r²SCAN predicts that a 2D form of ordered SnS₁.₅Te₀.₅ (on the lattice of W2S3Te) (remark: doubtful: the cells may differ in a second way, such as a distortion that only some of them made, so their differences needn't come from the stated change) has an E_vac − EF of 4.62 eV.
PBEsol predicts that vacancy-ordered double perovskite Rb2SnCl6 (space group Fm-3m) (-3% uniaxial strain along [110]) (remark: without LO-TO splitting) has a highest phonon wavenumber at q = 0 (without LO–TO splitting) of 307 1/cm. When Rb2SnCl6 (Fm-3m) is measured, the highest zone-centre phonon is 318 cm⁻¹ (at room temperature, by Raman spectroscopy, on small crystals).
LAK gives Mg₃Sc (space group P6₃/mmc) (remark: doubtful: it includes the strain energy of another functional's geometry) a formation energy of 0.25 eV/atom.
revPBE predicts that Pt₂Ag₂AlAs (space group P4mm) (+0.5% biaxial strain in the (100) plane) has a mean density of states in a window of roughly ±0.2 eV centred on EF of 0.542 states/eV per atom.
SCAN predicts that InGaAl2N4 (space group Cm) (+2.4% uniaxial strain along [010]) has a calculated direct gap Eg,dir of 2.283 eV.
MACE-MPA-0 (machine-learned potential) predicts that TiYSc₂O₆ (space group P4/mmm) has a lowest optical-branch frequency at the BZ center (negative for an imaginary mode) of -324.0 1/cm.
PET-MAD-S 1.6 (machine-learned potential) predicts that ordered AlP₀.₅As₀.₅ (space group R3m) (+2.4% biaxial strain in the (0001) plane) has an E_strain of 12.27 meV/atom and a mean biaxial stress (tension positive) of 3.682 GPa.
r²SCAN predicts that LuAlNb₂O₈ (space group Cm) (remark: doubtful) has a directionally averaged hole effective mass (harmonic mean) of 5.227 m_0.
MACE-MPA-0 (machine-learned potential) predicts that ordered PbS₀.₅Se₀.₅ (space group P4/nmm) (remark: doubtful: it includes the strain energy of another functional's geometry) has a formation energy of -0.55 eV/atom.
LDA gives a 2D form of ordered W₀.₅Mo₀.₅O₃ (+2.4% biaxial strain in its plane) (remark: doubtful) an ionization energy of 8.35 eV.
PBEsol predicts that MgZnSe2 (space group Cm) (+1.6% biaxial strain in the (100) plane) has a volume per atom of 24.6 A^3/atom.
PBEsol predicts that NbSnS2 (space group P63/mmc) (at 4.5 GPa) has a mean density of states in a window of roughly ±0.2 eV centred on EF of 0.288 states/eV per atom.
PW91 gives ordered Si₀.₅Ge₀.₅ (space group Pmna) (+4.5% shear strain between [100] and [010]) a calculated band gap of 0.20 eV. Experimentally, Si0.5Ge0.5 (alloy, amorphous) has an optical gap of 1.43 eV (film, hydrogenated a-Si,Ge:H, about 50 at.% Ge, magnetron sputtered, Tauc plot).
PET-OMat-S+D3(BJ) (machine-learned potential) gives HfPtSe₄ (space group P2/m) (-1.5% biaxial strain in the (100) plane) an E_strain of 3.407 meV/atom and a mean biaxial stress (tension positive) of -1.628 GPa.
TPSS predicts that Ba₂GaTaO₆ (space group P4/mmm) has a formation energy of -2.78 eV/atom.
PBEsol gives Pt₂Pd₂GeSi₃ (space group Pm) (+3% uniaxial strain along [001]) a mean density of states in a window of roughly ±0.4 eV centred on EF of 0.279 states/eV per atom, an E_strain of 6.656 meV/atom and a uniaxial stress (+ tensile, − compressive) of 4.648 GPa.
MACE-MPA-0 (machine-learned potential) predicts that a 2D form of CaH₂O₂ (+0.75% biaxial strain in its plane) (remark: without LO-TO splitting) has a highest phonon wavenumber at q = 0 (without LO–TO splitting) of 3818 1/cm.
AM05 predicts that full-Heusler Co₂ZrGa (space group Fm3̄m) has a magnetization M of 0.23 μB/atom.
PBEsol gives NbSiC₂ (space group P6₃mc) a volume per atom of 12.2 A^3/atom.
PBEsol gives ScInSe₃ (space group I4̄m2) (+3% biaxial strain in the (001) plane) a volume per atom of 27.0 A^3/atom.
PBE gives Ti2NbTa2C5 (space group R3m) (-1% biaxial strain in the (0001) plane) a volume per atom of 10.7 A^3/atom.
rigid-ion Morse (force field) predicts that BaCaSn2O6 (space group Pm) (remark: doubtful) has a lowest optical-branch frequency at the BZ center (negative for an imaginary mode) of 15.93 1/cm.
LDA predicts that ZrTa₇Si₈ (space group Pmmm) has a mean density of states in a window of roughly ±0.4 eV centred on EF of 0.439 states/eV per atom.
PBE predicts that CoNi3Cu8 (space group Pm-3m) (-1.2% biaxial strain in the (110) plane) has a volume per atom of 13.8 A^3/atom.
optB86b-vdW predicts that Si₃CO₈ (space group C2/m) has an electron effective mass of 1.92 m_0.
PBEsol gives CO₂ (space group P3₂21) (at 10 GPa) a volume per atom of 6.8 A^3/atom. Experiment gives CO2 (Pa-3) at ambient pressure a volume of 14.82 Å³/atom (150 K, diffraction).
PBE gives Sn₃CdHgSe₅ (space group Cm) a volume per atom of 26.6 A^3/atom.
LDA gives NbS₂Cl₂ (space group C2/m) (-1.6% uniaxial strain along [100]) (remark: doubtful) a directionally averaged hole effective mass (harmonic mean) of 1.902 m_0.
HSE06 predicts that ScYAl2O6 (space group P-3m1) (at 5 GPa) has a calculated direct gap Eg,dir of 5.980 eV.
PET-MAD-S 1.6 (machine-learned potential) gives TiTa₂W₃ (space group P2/m) (+2.4% biaxial strain in the (100) plane) a volume per atom of 17.1 A^3/atom.
PBEsol predicts that PbVN₂ (space group R3̄m) (remark: doubtful) has a mean density of states in a window of roughly ±0.2 eV centred on EF of 0.321 states/eV per atom.
SevenNet-0 (machine-learned potential) gives Al₃Cu₅ (space group P2/m) an isotropic shear modulus μ (Hill approximation) of 33.64 GPa, a Young's modulus (Voigt–Reuss–Hill average) of 93.07 GPa, a Poisson's ratio (Voigt–Reuss–Hill average) of 0.383, a vL (polycrystal) of 5.247 km/s, a S-wave velocity of the polycrystalline material of 2.282 km/s and a Debye temperature derived from elastic moduli of 327.9 K.